Q: What does hybrid DFT (HSE06) give for AsInSZn (R3m)?
A: The enthalpy of formation is -0.55 eV per atom.

Task: estimate the PET-MAD-S 1.6 (machine-learned potential) result for Cd5S2Se2Te (Imm2).
Answer: cell volume per atom 28.5 Å3/atom

Task: estimate the DFT (LDA) result for TiMo3S6Te2 (P3m1) (+3% biaxial strain in the (0001) plane).
Answer: electronic DOS in a window of about ±0.4 eV centered on the Fermi energy 0.269 states/eV per atom, E_strained − E_unstrained 24.79 meV per atom and mean in-plane stress σ∥ (positive = tensile) 6.660 GPa

Task: estimate the DFT (r2SCAN) result for Br5ClPtTl2 (I4mm).
Answer: enthalpy of formation -0.86 eV per atom

Task: estimate the DFT (r2SCAN) result for Br3ClF4Rb2Sc2 (I4mm) (-3% biaxial strain in the (001) plane).
Answer: cell volume per atom 23.7 Å3/atom

Q: What does DFT-PBEsol give for rocksalt magnesium selenide?
A: The computed bandgap is 1.77 eV.
Measurements on MgSe (zinc blende, F-43m) find a band gap of 4.05 eV (300 K).

Task: estimate the DFT (r2SCAN) result for MgO3Zn2 (I-4m2) (at 2 GPa).
Answer: volume strain εV -1.358 %

Q: What does hybrid DFT (HSE06) give for GaN3Zr4 (Pm-3m)?
A: The cell volume per atom is 13.9 Å3/atom.

Q: What does hybrid DFT (HSE06) give for InBiO2 (C2/m)?
A: The computed bandgap is 0.00 eV.

Task: estimate the AM05 result for Ag2MgPbS4 (P-42m).
Answer: computed bandgap 0.00 eV

Task: estimate the hybrid DFT (HSE06) result for Sr6Ca2N4Se (R3m) (-0.8% biaxial strain in the (0001) plane).
Answer: cell length a 7.704 Å, lattice parameter c 20.05 Å, calculated density 3.582 g/cm^3, average nearest-neighbor distance 2.558 Å, minimum distance from Ca to its nearest neighbors 2.441 Å and maximum distance from Ca to its first-shell neighbors 2.678 Å

Task: estimate the DFT (r2SCAN) result for Ag3AuPd4Sc4 (Imm2).
Answer: enthalpy of formation -0.68 eV per atom

Q: What does DFT (r2SCAN) give for I4KRb2Tl (P2/m)?
A: The lowest ω_opt(Γ) (< 0 if imaginary) is 23.43 cm-1, the ⟨ε∞⟩ is 3.126 and the polarization-averaged long-wavelength refractive index is 1.768.

Task: estimate the MS-PBEl result for TaWRu4Pt2 (C2/m).
Answer: enthalpy of formation -0.33 eV per atom

Q: What does PBEsol0 give for BaLaCuSe3 (Cmcm) (on the lattice of BaYCuSe3) (remark: without LO-TO splitting)?
A: The maximum zone-center phonon frequency (no LO-TO splitting) is 233 cm-1.

Q: What does DFT (r2SCAN) give for Ba3O9Sc2Zr (P-3m1) (+3% biaxial strain in the (11-20) plane)?
A: The computed bandgap is 0.00 eV.

Q: What does r2SCAN+SOC give for GeNbRu2 (Fm-3m)?
A: The cell volume per atom is 14.6 Å3/atom.

Q: What does hybrid DFT (HSE06) give for ordered IrBiTe0.25Se0.75 (R3)?
A: The calculated density is 12.69 g/cm^3, the average nearest-neighbor distance is 2.611 Å, the cell length a is 9.035 Å, the lattice parameter c is 10.94 Å and the mean distance d_avg of the 4 nearest atoms from the Bi site is 2.717 Å.

Task: estimate the TM result for aluminium arsenide (AlAs) (+1.5% biaxial strain in the (110) plane, other dimensions held).
Answer: computed bandgap 1.40 eV
As measured, unstrained AlAs (F-43m) has a band gap of 2.16 eV.

Task: estimate the DFT (r2SCAN) result for PPt4Si (R-3m) (on the lattice of Rh4SiP).
Answer: ρ × λ parallel to the c axis 7.900 10⁻¹⁶ Ω m²

Task: estimate the MACE-MPA-0 (machine-learned potential) result for Nb2MoAu2 (I4/mmm).
Answer: second-order elastic constant C44 63.06 GPa, VRH Poisson's ratio 0.341, vL (polycrystal) 4.246 km s⁻¹, vt (polycrystal) 2.087 km s⁻¹ and elastic-constant Debye temperature TD 269.3 K

Task: estimate the DFT (r2SCAN) result for Bi2NaO6Ta (R3) (-3% biaxial strain in the (10-10) plane).
Answer: lattice parameter c 14.21 Å, calculated density 8.548 g/cm^3, average nearest-neighbor distance 2.066 Å, minimum distance from O to its nearest neighbors 1.912 Å, maximum distance from O to its first-shell neighbors 2.528 Å and out-of-plane strain normal to (10-10) 3.479 %

Q: What does DFT-PBEsol give for YZnSi (I41md)?
A: The lowest ω_opt(Γ) (< 0 if imaginary) is 99.49 cm-1, the e-ph resistivity at 300 K (I ∥ ab) is 26.64 μΩ-cm, the phonon-induced electrical resistivity in the c direction at 300 K is 23.60 μΩ-cm, the λe-ph is 0.378 and the electron mean free path at 300 K is 6.590 nm.

Task: estimate the GW (G0W0@HSE06) result for NaLi3B2F10 (C2/m) (+1% biaxial strain in the (001) plane).
Answer: computed minimum direct band gap 12.59 eV